PBE+D3(BJ) gives cesium magnesium fluoride in Pm-3m an atomic volume of 15.1 Å^3/atom. SevenNet-l3i5 (machine-learned potential) gives Nb<sub>3</sub>Te<sub>4</sub> in P6<sub>3</sub>/m (under biaxial strain of +0.5% in the (0001) plane) an atomic volume of 26.6 Å^3/atom. Experiment gives unstrained Nb3Te4 (P63/m) a volume of 25.69 Å³/atom (diffraction). GGA-PBE gives Ba2ZnB6O12 in R-3 an atomic volume of 12.0 Å^3/atom. Experimentally, Ba2ZnB6O12 (P-1) has a volume of 12.31 Å³/atom (diffraction). WC gives LaH<sub>2</sub>F in P6/mmm an atomic volume of 17.2 Å^3/atom.